We ran r2SCAN+D3(BJ) on ZnSrAsI (No. 166) (remark: without LO-TO splitting) and found that its highest optical phonon frequency at Γ is 209 cm-1.
When hcp lutetium (+1% biaxial strain in the (11-20) plane) is calculated with r2SCAN (remark: without LO-TO splitting), the highest optical phonon frequency at Γ is 123 cm-1.
When CaB2TiO6 (R-3c) (on the lattice of CaB2HfO6) is calculated with MACE-MPA-0 (machine-learned potential) (remark: without LO-TO splitting), the highest optical phonon frequency at Γ is 1121 cm-1.
We ran PBEsol on Ta5C2Ge2Sn (No. 160) (remark: without LO-TO splitting) and found that its highest optical phonon frequency at Γ is 719 cm-1.
When Mg5CaAs4 (No. 164) (-4.5% biaxial strain in the (10-10) plane, other dimensions held) is calculated with r2SCAN (remark: without LO-TO splitting), the highest optical phonon frequency at Γ is 321 cm-1.
When monoclinic gallium(III) sulfide is calculated with HSE06 (remark: without LO-TO splitting), the highest optical phonon frequency at Γ is 409 cm-1. When Ga2S3 (Cc) is measured, the highest zone-centre phonon is 407 cm⁻¹ (powder, Raman scattering).
We ran PET-OMat-S+D3(BJ) (machine-learned potential) on Ba2HgO3 (R-3m) (remark: without LO-TO splitting) and found that its highest optical phonon frequency at Γ is 635 cm-1.
When PtCa2Se (No. 166) is calculated with PBEsol (remark: without LO-TO splitting), the highest optical phonon frequency at Γ is 252 cm-1.